Simulation summary

Cr3Si-type Nb3Pt by DFT-r2SCAN => volume per atom 17.3 Å^3/atom; vs experimental value: volume = 17.13 Å³/atom (diffraction)
HfTi2Mo3N6 (P3m1, #156) by DFT-PBE => volume per atom 10.2 Å^3/atom
ordered Ta0.5Nb0.5BiO5 (Pm, #6) by DFT-PBEsol => volume per atom 15.0 Å^3/atom
SnSi2 (Fm-3m, #225) by DFT-PBEsol => volume per atom 22.6 Å^3/atom
PtNi3Al4 (P4/mmm, #123), (001)-plane biaxial strain: +1.6% by MACE-MPA-0 (machine-learned potential) => volume per atom 12.7 Å^3/atom
ZrTa3Si4 (Pmm2, #25), at 3 GPa by DFT-PBEsol (remark: doubtful: the cell's symmetry or starting geometry may have kept it from a lower structure) => volume per atom 15.8 Å^3/atom
ε-TaN (P-62m, #189) by PET-OMat-S (machine-learned potential) => volume per atom 11.6 Å^3/atom; vs experimental value: volume = 11.34 Å³/atom (diffraction)
Si2GeO6 (C2) by rigid-ion Morse (force field) => volume per atom 13.7 Å^3/atom